[DFT-PBE] LiH in Fm-3m, -1% biaxial strain in the (111) plane: cell volume per atom = 8.0 Å3/atom; vs observed: unstrained LiH (Fm-3m): volume = 8.16 Å³/atom (diffraction)
[DFT-PBEsol] YAgOSe in R3m, no. 160: cell volume per atom = 18.1 Å3/atom
[rigid-ion Morse (force field)] Ba₂ZrSnO₆ in P4/mmm, no. 123: cell volume per atom = 14.4 Å3/atom
[DFT-PBEsol] Ruddlesden–Popper Sr₃Ru₂O₇ in I4/mmm, no. 139: cell volume per atom = 12.9 Å3/atom; vs observed: volume = 12.96 Å³/atom (diffraction)
[DFT-PBEsol] ordered Cs₀.₅Rb₀.₅TlCl₃ in F4̄3m, no. 216: cell volume per atom = 33.4 Å3/atom
[DFT (LDA)] Bi2Pd in I4/mmm: cell volume per atom = 23.4 Å3/atom; vs observed: volume = 24.46 Å³/atom (diffraction)
[optB88-vdW] GaAl6As6Sb in R3m: cell volume per atom = 24.6 Å3/atom
[DFT-PBE] Nb3IrNi2 in Pmma: cell volume per atom = 15.1 Å3/atom